Calculated properties

formula  space group  system  theory  remark  result  experiment
CrNbSe$_4$  #187  -  DFT-LDA  doubtful: it includes the strain energy of another functional's geometry  formation energy per atom -0.66 eV atom⁻¹  -
Sr3Ru2O7  I4/mmm  -  MACE-MPA-0 (machine-learned potential)  -  mean atomic volume 13.5 Å3/atom  volume = 12.96 Å³/atom (diffraction)
In$_6$Te$_2$Se$_3$S  #8  -  DFT-LDA  doubtful: it includes the strain energy of another functional's geometry  formation energy per atom -0.41 eV atom⁻¹  -
In$_2$SeS  #160  +0.75% uniaxial strain parallel to [0001]  PET-OMat-S+D3(BJ) (machine-learned potential)  without LO-TO splitting  highest-frequency Γ mode without LO–TO splitting 261 1/cm  -
ThPd  Pnma  -  DFT (PBEsol)  -  mean atomic volume 23.5 Å3/atom  volume = 24.25 Å³/atom (diffraction)
In$_2$GaAlO$_4$  #162  (0001) biaxial strain, ε = -1%  DFT (PBE)  -  calculated band gap 0.00 eV  -
ScInGa$_2$O$_6$  #164  -  DFT (PBE)  without LO-TO splitting  highest-frequency Γ mode without LO–TO splitting 647 1/cm  -
SiSe$_2$ (silicon(IV) selenide)  #5  (001) biaxial strain, ε = +2%  DFT (PBEsol)  -  lattice parameter a 8.874 Å; lattice constant b 10.28 Å; c-axis length 8.440 Å; D$_{calc}$ 3.257 g/cm^3; nearest-neighbor distance averaged over all atoms 2.300 Å; distance from silicon to the closest atom in its first coordination shell 2.276 Å  unstrained SiSe2 (Ibam): density = 3.65 g/cm³
TaSbSe$_5$  #10  -  DFT (PBEsol)  -  mean atomic volume 27.3 Å3/atom  -
TlAlO2  Fd-3m  -  DFT (PBE)  -  D$_{calc}$ 6.594 g/cm^3; nearest-neighbor distance averaged over all atoms 2.154 Å; lattice parameter a 8.096 Å; mean distance between the thallium site and the 20 closest atoms 3.416 Å  -
HfSnS$_4$  #65  -  DFT-LDA  doubtful  electronic DOS in a window of about ±0.2 eV centered on the Fermi energy 0.118 states/eV per atom  -
LaPbP  #187  -  DFT (PBEsol)  -  mean atomic volume 26.6 Å3/atom  -
MoSe$_2$ (molybdenum(IV) selenide)  -  isolated sheet, biaxial strain ε$_∥$ = +0.5%  Stillinger-Weber (force field)  -  strain energy per atom 0.660 meV per atom; mean in-plane stress (σ$_{xx}$ + σ$_{yy}$)/2 (negative in compression) 0.662 N/m  -
Zn$_2$AgBiO$_4$  #26  (001) biaxial strain, ε = +1.5%  DFT (PBEsol)  -  lattice parameter a 3.107 Å; lattice constant b 11.62 Å; c-axis length 6.104 Å; D$_{calc}$ 7.714 g/cm^3; nearest-neighbor distance averaged over all atoms 2.059 Å; distance from oxygen to the closest atom in its first coordination shell 2.024 Å  -
GaAlNAs  #25  uniaxially strained by -3% along [001], zero transverse strain  DFT (PBEsol)  -  electronic DOS in a window of about ±0.2 eV centered on the Fermi energy 0.134 states/eV per atom; strain energy per atom 6.584 meV per atom; uniaxial stress (tension positive) -4.380 GPa  -
Nb$_5$C$_2$N$_3$  #71  +2.4% equibiaxial strain in (001), other strain components zero  DFT (PBE)  -  electronic DOS in a window of about ±0.2 eV centered on the Fermi energy 0.447 states/eV per atom; strain energy per atom 25.70 meV per atom; average in-plane stress (tensile positive) 15.04 GPa  -